DFT results

## NiPt₂Fe (#47)
optB88-vdW results
magnetic moment: 1.04 μB/atom

## B1 YN
MS2 results
volume per atom: 14.5 Å^3/atom
measured: volume = 14.65 Å³/atom (diffraction)